First-principles data

When AgBrCl (P2$_1$/m, No. 11) is calculated with vdW-DF-C09, the volume per atom is 24.6 Å³ per atom.

We ran DFT (r2SCAN) on TaV$_3$Sn$_4$ (Amm2, No. 38) and found that its volume per atom is 20.0 Å³ per atom.

We ran TM on rhombohedral perovskite KNbO$_3$ (+0.75% strain applied along the [1-100] axis) (remark: doubtful: the cells may differ in a second way, such as a distortion that only some of them made, so their differences needn't come from the stated change) and found that its volume per atom is 13.1 Å³ per atom. In experiments on unstrained KNbO3 (P4mm), the volume is 12.98 Å³/atom (diffraction).

When ZnV$_2$N$_4$ (Fd-3m, No. 227) is calculated with r²SCAN+D3(BJ)-ATM, the volume per atom is 9.9 Å³ per atom.

We ran AM05 on Pb4SSe2Te (P4/mmm) and found that its volume per atom is 29.4 Å³ per atom.

We ran SevenNet-l3i5 (machine-learned potential) on NbMo$_2$ (Cmcm, No. 63) (under 6 GPa) and found that its volume per atom is 16.2 Å³ per atom.

We ran PET-OMAD-S (machine-learned potential) on RbNa$_2$Bi (Fm-3m, No. 225) and found that its volume per atom is 31.8 Å³ per atom.

We ran AM05 on Co$_2$NiSi$_6$ (P-3m1, No. 164) and found that its volume per atom is 12.6 Å³ per atom.